Q: What does r²SCAN give for ZnS (R3m)?
A: The shear elastic modulus is 35.8 GPa, the Young's modulus is 93.1 GPa, the Poisson coefficient is 0.30, the density ρ is 4.13 g/cm^3, the B is 78.4 GPa and the elastic anisotropy index Aᵁ is 0.18.
Experimentally, ZnS (F-43m) has a Poisson's ratio of 0.32 (295 K, Voigt-Reuss-Hill average of measured elastic constants). Experimentally, ZnS (cubic, F-43m) has a shear modulus of 31.5 GPa. Experimentally, ZnS (phase not stated) has a Young's modulus of 75 GPa (single crystal). Experimentally, ZnS (wurtzite 2H, P63mc) has a density of 4.09 g/cm³ (X-ray density). Experimentally, ZnS (β, F-43m) has a bulk modulus of 76.6 GPa.

Q: What does r²SCAN+U give for ordered TlW1.5Mo0.5O6 (C2/m)?
A: The magnetization M is 0.11 μB/atom.

Q: What does r²SCAN with spin–orbit coupling give for NbFeAs (F-43m)?
A: The SOC-corrected r2SCAN band gap is 0.81 eV.

Q: What does r²SCAN give for TlPa(BO3)2 (C2/c)?
A: The calculated spin-orbit-corrected direct band-gap energy is 3.25 eV.

Q: What does r²SCAN+rVV10 give for LiAg5Br2Cl4 (Amm2)?
A: The minimum lithium–chlorine bond distance d_min is 2.34 Å, the minimum silver–chlorine bond distance d_min is 2.53 Å and the minimum silver–bromine bond distance d_min is 2.72 Å.

Task: estimate the r²SCAN+rVV10 result for SrAu2SnS4 (I222).
Answer: density-of-states mass md* for holes 0.73 m₀, valence-band effective DOS at 300 K 1.6e+19 cm^-3 and splitting of the top two valence bands 1.17 eV

Task: estimate the r²SCAN result for ScNi (Pnma).
Answer: CIELAB lightness 79, a* (CIELAB colour) 2, yellowness (b*) 6 and CIELAB chroma C* 6

Q: What does r²SCAN give for Ca3Zn2Si4 (C2/m)?
A: The reflectance (λ = 450 nm) is 42 %, the reflectance (λ = 550 nm) is 43 %, the reflectance (λ = 633 nm) is 39 % and the reflectance (λ = 650 nm) is 39 %.

Task: estimate the r²SCAN+rVV10 shifted to the HSE06 gap result for Ra2SrSe3 (P-3m1).
Answer: refractive index in the long-wavelength limit 2.17, optical permittivity ε_opt 4.73, refractive index at 589 nm 2.29, long-wavelength birefringence 0.009, Δn at 589 nm 0.015 and Vd 13

Task: estimate the r²SCAN+U+rVV10 result for CsMgCo2Br8 (P-1).
Answer: average volume of cesium atoms by Bader partitioning 37.5 Å^3, average volume of magnesium atoms by Bader partitioning 6.0 Å^3, average volume of cobalt atoms by Bader partitioning 13.6 Å^3 and average volume of bromine atoms by Bader partitioning 35.7 Å^3

Q: What does r²SCAN+rVV10 give for antimony-121 Mössbauer spectra of RbSnSbI6 (P312)?
A: The isomer shift at Sb nuclei (InSb standard) is -8.59 mm/s, the signed quadrupole coupling constant (QCC) of Sb is 0.00 mm/s, the Vzz(Sb) is -0.008 ×10²¹ V/m² and the antimony electric field gradient (EFG) asymmetry parameter is 0.00.

Task: estimate the r²SCAN result for ZrV2Ni4As4 (Pm).
Answer: occupation n_4s per As atom 1.6, As 4s-band center vs. EF (occupied states) -12.27 eV, occupation n_4p per As atom 3.8 and As 4p-band center vs. EF (occupied states) -4.51 eV

Task: estimate the r²SCAN result for Y2Pt4CuSi3 (P-4m2).
Answer: elastic constant C11 226 GPa, elastic constant C12 99.5 GPa, elastic constant C13 148 GPa, elastic constant C33 235 GPa, elastic constant C44 47.7 GPa and elastic constant C66 1.3 GPa

Task: estimate the r²SCAN result for Ba2Ag3In4Ge (P-4m2).
Answer: absorption cross section per unit volume of a small sphere in water from 400 to 700 nm 21 μm²/μm³ and absorption cross section per unit volume of a small sphere in water from 700 to 1350 nm 5.9 μm²/μm³

Q: What does r²SCAN give for Ti4SnC2Sb (P-6m2)?
A: The total DOS at the Fermi energy calculated with SOC is 0.52 per eV per atom.

Q: What does r²SCAN+rVV10 give for C8H10Br2Cl4N6O2Pd (P-1)?
A: The m*h,a is 3.9 m₀ and the mh* at 15° from [01−1] is 43 m₀.